Computed values

HfPt2Ga in P63/mmc, -0.75% biaxial strain in the (11-20) plane by SCAN → DOS near EF (about ±0.2 eV) 0.372 states/eV per atom
cubic Ni3Ga in Pm-3m, cubic by PBEsol → DOS near EF (about ±0.2 eV) 0.924 states/eV per atom, average vF 2.367 10⁵ m/s, spin polarisation near the Fermi level -39.95 %, maximum site-projected spin moment 0.272 Bohr magnetons
cubic Ta2WRu in Fm-3m, cubic by r2SCAN (remark: doubtful) → DOS near EF (about ±0.2 eV) 0.344 states/eV per atom, average vF 3.373 10⁵ m/s
Y2Sc6C in Fm-3m, on the lattice of Y2Sc6O by PBEsol → DOS near EF (about ±0.2 eV) 1.593 states/eV per atom
cubic MnCu4In in F-43m, cubic by r²SCAN+rVV10 → DOS near EF (about ±0.2 eV) 0.319 states/eV per atom, spin polarisation near the Fermi level 28.30 %, maximum site-projected spin moment 4.282 Bohr magnetons; vs observed: MnCu4In (P63mc): ordered moment = 4.5 μB (for Mn, at 22 K, by neutron diffraction)
Sc3RuAg2 in P4/mmm, +2% uniaxial strain along [001] by vdW-DF3-opt2 → DOS near EF (about ±0.2 eV) 0.742 states/eV per atom, strain-induced change in total energy 1.905 meV/atom, σ (uniaxial, tension positive) 1.350 GPa
hexagonal TaAu2 in P6/mmm, hexagonal by SCAN → DOS near EF (about ±0.2 eV) 0.282 states/eV per atom, average vF 7.023 10⁵ m/s
orthorhombic W2IrCu in Cmmm, orthorhombic by BEEF-vdW → DOS near EF (about ±0.2 eV) 0.628 states/eV per atom, direction-averaged Drude plasma frequency 5.944 eV, direction-averaged ρλ 8.661 10⁻¹⁶ Ω m²
tetragonal BaCuAlSi2 in I-4m2, tetragonal, under uniaxial strain of -0.8% in the [001] direction by r²SCAN+SOC → DOS near EF (about ±0.2 eV) 0.198 states/eV per atom, strain-induced change in total energy 0.334 meV/atom, σ (uniaxial, tension positive) -0.824 GPa
AgCuPS4 in I-4, -4.5% biaxial strain in the (001) plane by AM05 → DOS near EF (about ±0.2 eV) 0.909 states/eV per atom
tetragonal Mn2AlGe in I4mm, tetragonal by HSE12s → DOS near EF (about ±0.2 eV) 0.249 states/eV per atom, average vF 3.878 10⁵ m/s
Y3Au2Zn in P4/mmm by MN15-L → DOS near EF (about ±0.2 eV) 0.767 states/eV per atom